Ge1 Te1, free-standing 2D crystal
functional: PET-OMAD-S (machine-learned potential)
wavenumber of the lowest-lying optical phonon at the Brillouin zone centre (negative if imaginary): 55.26 cm^-1

Pt2 Sn1 Te6, free-standing 2D crystal
functional: LDA
IP: 4.9 eV

Mg1 O2 Sn1 in P2_1/m
functional: rev-vdW-DF2
D_calc: 4.489 g/cc
average nearest-neighbor distance: 2.043 Å
length of lattice vector a: 4.986 Å
unit-cell parameter b: 3.559 Å
cell length c: 7.496 Å
∠(a, c) of the conventional cell: 103.3 °

Bi1 Fe2 La1 O6 in P4/mmm
functional: WC
density of states within about 0.2 eV of the Fermi energy: 0.506 states/eV per atom
spin polarisation near the Fermi level: -67.29 %
maximum spin magnetic moment on a single atom: 2.378 μB

Ga5 In1 N6 in R3
functional: PBE
calculated minimum vertical band gap: 1.490 eV

Ge1 Pd2 in P6_3/mmc
functional: PBEsol
D_calc: 10.81 g/cc
average nearest-neighbor distance: 2.569 Å
length of lattice vector a: 4.264 Å
cell length c: 5.569 Å
avg. 1NN shell distance (Pd site): 2.777 Å
expt.: Ge1 Pd2 (Fe2P type, P-62m): density 10.69 g/cm³ (X-ray density)

Sc2 Se1 Te1 in P3m1
functional: PBE+D3(BJ)
remark: without LO-TO splitting
top zone-centre optical mode: 275 cm^-1

Mo1 S1 Se1 in P-3m1
functional: PBE+D3(BJ)
wavenumber of the lowest-lying optical phonon at the Brillouin zone centre (negative if imaginary): 32.33 cm^-1
average ε_∞: 13.64

Cu in Fm-3m
functional: r2SCAN
bulk modulus B: 163 GPa
expt.: bulk modulus 140 GPa (fcc)

tetragonal CsAuBr3 perovskite in I4/mmm
functional: PBE0@PBE
calculated minimum vertical band gap: 1.734 eV
expt.: band gap 1.6 eV (optical measurement)

Fe3 Pd2 in R-3m
functional: MACE-MPA-0 (machine-learned potential)
bulk modulus B: 149 GPa

Bi1 Fe1 Mn1 O6 Sr1 in R3, -4.5% [0001] uniaxial strain
functional: PBE
length of lattice vector a: 5.618 Å
cell length c: 12.90 Å
D_calc: 7.108 g/cc
average nearest-neighbor distance: 2.043 Å
minimum distance from Mn to its nearest neighbors: 1.917 Å
largest Mn–ligand distance in the first coordination shell: 1.952 Å

hcp Ti
functional: PBE
bulk modulus B: 116 GPa
expt.: bulk modulus 105.1 GPa (300 K)

H1 K1 O4 S1 in P2_1/c
functional: PBEsol
V/N: 14 Å^3/atom
expt.: H1 K1 O4 S1 (Pbca): volume 13.95 Å³/atom (diffraction)

Bi1 S1 Sb1 Te2 in R3m, under biaxial strain of +2.4% in the (0001) plane
functional: HSE06@PBE
calculated VBM–CBM gap: 0.7 eV

Hf2 Mo1 N4 Nb1 in P-6m2
functional: PBE
density of states within about 0.2 eV of the Fermi energy: 0.428 states/eV per atom

Co1 Fe1 Ni1 Pd1 in Pmmm, under biaxial strain of -3% in the (100) plane
functional: PBE
remark: doubtful
average Fermi velocity: 3.505 10⁵ m/s

Bi1 Mg2 N4 Ta1 in I-4m2
functional: PET-OMat-S (machine-learned potential)
formation energy per atom: -0.4 eV atom⁻¹

Co1 Ni1 Sn2 in Pmm2, +1.2% [100] uniaxial strain
functional: rVV10
density of states within about 0.2 eV of the Fermi energy: 0.616 states/eV per atom
average Fermi velocity: 2.903 10⁵ m/s
spin polarisation near the Fermi level: -51.91 %
maximum spin magnetic moment on a single atom: 0.440 μB

Cr1 N1 in I4/mmm, under biaxial strain of -0.5% in the (001) plane
functional: PBEsol
V/N: 8 Å^3/atom
expt.: unstrained Cr1 N1 (Fm-3m): volume 8.92 Å³/atom (diffraction)

face-centered cubic Al
functional: PET-MAD-S 1.6 (machine-learned potential)
V/N: 16 Å^3/atom
expt.: volume 16.60 Å³/atom (diffraction)

B4 Cr1 in Immm
functional: PBEsol
remark: without LO-TO splitting
top zone-centre optical mode: 962 cm^-1

Ge1 Sn4 in R-3m
functional: GFN1-xTB (tight binding)
V/N: 32 Å^3/atom

As5 Mo3 Ta1 W1 in P3m1
functional: PET-OMAD-S (machine-learned potential)
bulk modulus B: 188 GPa

Au1 Cu1 In4 in I422
functional: r2SCAN
remark: doubtful: the k-mesh, or the interpolation on it, may be too coarse
density of states within about 0.2 eV of the Fermi energy: 0.347 states/eV per atom

In3BN4 in Pm
functional: PBE
remark: without LO-TO splitting
top zone-centre optical mode: 1004 cm^-1

Ag2 Br1 I1 in P4/mmm
functional: PBE+D3
energy relative to the P4/nmm ordering: 1.248 meV atom⁻¹

As1 Ga1 In1 Sb1 in P3m1
functional: MACE-MPA-0 (machine-learned potential)
formation energy per atom: -0.2 eV atom⁻¹

Si5 Sn1 in P3m1
functional: PBEsol
bulk modulus B: 79 GPa

Hf1 Si4 Ti2 V1 in Pmmm
functional: PBE
V/N: 15 Å^3/atom

Ge1 O8 Si2 Sn1 in P2/m, (001)-plane biaxial strain: +1.5%, cell clamped out of plane
functional: PBEsol
calculated minimum vertical band gap: 2.042 eV

wurtzite InSb
functional: HSE06
calculated minimum vertical band gap: 0.231 eV
expt.: InSb (F-43m): band gap 0.16 eV